First-principles data

formula; space group; functional; result; lab value
CaNiSn; P4/nmm, #129; PBEsol; formation energy -0.50 eV atom⁻¹; -
Cs2NiAs2; Cmcm; r2SCANh; net magnetization 0.00 μB per atom; -
RbK5O3; P4/nmm; PBEsol; V/N 21.4 A^3/atom; -
NaTl2BiF6; R-3; r2SCAN+rVV10; "density 7.20 g/cm^3; cohesive energy per atom 3.77 eV atom⁻¹"; -
Co3In2S2; R-3m, #166; r²SCAN; V/N 15.9 A^3/atom; volume = 15.93 Å³/atom (diffraction)
Li2LuO4Y; I-4m2, #119; DD-r2SCANH with spin-orbit coupling; DD-r2SCANH minimum direct gap minus fundamental gap 0.00 eV; -
AlPS4; I-4, #82; HSE06; calculated band gap Eg 3.37 eV; -
Ca2P3Y2; R-3m, #166; r2SCAN+rVV10; formation energy -1.49 eV atom⁻¹; -
Ga2NiZn11; C2/m, #12; r²SCAN; "density 7.50 g/cm^3; cohesive energy per atom 1.91 eV atom⁻¹; Fermi-level density of states 0.245 per eV per atom"; -
BrF5Fe2; Imm2, #44; r2SCAN+U; "largest altermagnetic splitting between spin-up and spin-down bands 0.47 eV; average altermagnetic spin splitting 0.074 eV; energy of the lowest non-altermagnetic order relative to the lowest altermagnetic order 35.6 meV per magnetic atom"; -
B4C5Ta6Zr; R-3m, #166; a learned potential, Reuss's bound at 300 K, on a structure that the potential relaxed and DFT didn't; Reuss bulk modulus at 300 K from a machine-learning interatomic potential 306.3 GPa; -
PbBiSbTe4; R3m; HSE06; calculated lowest direct bandgap 0.91 eV; -
CoSeO3·H2O; P21, #4; r2SCAN+U; density 3.63 g/cm^3; -
trigonal ZrMo2O8; P-3m1; HSE06; V/N 17.7 A^3/atom; ZrMo2O8 (C2/c): volume = 13.00 Å³/atom (diffraction)
NbRhTi2; Fm-3m, #225; r²SCAN; "density 7.69 g/cm^3; cohesive energy per atom 5.69 eV atom⁻¹; Fermi-level density of states 1.07 per eV per atom"; -
BeCePt; Pnma, #62; r²SCAN; "density 10.35 g/cm^3; energy relative to the most stable decomposition products 102 meV/atom; cohesive energy per atom 5.24 eV atom⁻¹; Fermi-level density of states 1.67 per eV per atom"; -
SrHSeBr; C2/m; optB86b-vdW; formation energy -1.28 eV atom⁻¹; -
FeF4; P21/c; a test of r2SCAN+U's magnetic order (no splitting calculated); average altermagnetic spin splitting (HSE06) 0.000 eV; -
CaGe2Ni3; P6/mmm, #191; r²SCAN; V/N 14.9 A^3/atom; -
Cr2GeO5; P-1; r²SCAN; calculated lowest direct bandgap 2.36 eV; -
PRbSn; P63mc, #186; HSEsol; calculated band gap Eg 1.30 eV; -
I2Sr; Pbca, #61; HSEsol; net magnetization 0.00 μB per atom; -
BaO6SrV2; P4/mmm, #123; r²SCAN; net magnetization 0.20 μB per atom; -
LiO2; R-3m, #166; r²SCAN; V/N 9.0 A^3/atom; LiO2 (Fm-3m): volume = 8.59 Å³/atom (diffraction)